| compound | symmetry | case | method | atomic volume [Å^3/atom] | experimental value |
|---|---|---|---|---|---|
| Sn7Si | P3m1 | - | DFT-PBEsol | 33 | - |
| Cs3Bi (cesium bismuthide) | Fm-3m | - | DFT-PBE | 54 | - |
| BaMgPt6O8 | Pm-3 | - | DFT (LDA) | 12 | - |
| Hf3ZrS8 | C2/m | uniaxially strained by -0.8% along [001] | PBE+D3(BJ) | 22 | - |
| HfZrO4 (HZO) | Pc | -1.6% equibiaxial strain in (001) | DFT-PBEsol | 11 | - |
| InBN2 | Pmm2 | - | rev-vdW-DF2 | 13 | - |
| Dy3CoAlS7 | P63 | - | DFT-PBE | 20 | - |
| AuO2F6 | P-1 | +1.5% biaxial strain in the (001) plane | r²SCAN+D3(BJ) | 13 | unstrained AuO2F6 (P-1): volume 13.06 Å³/atom (diffraction) |
| La2FeAlO6 | P4/mmm | under an applied pressure of 5 GPa | DFT-PBEsol | 11 | - |
| Y2Sc3N5 | C2/m | +1.5% biaxial strain in the (001) plane | MACE-MPA-0+D3(BJ) (machine-learned potential) | 13 | - |
| Mn3Ir | P63/mmc | +4.5% uniaxial strain along [1-100] | DFT-PBE | 12 | - |
| Co3ZnSi5 | P3m1 | +2.4% biaxial strain in the (0001) plane | PET-OMAD-S (machine-learned potential) | 13 | - |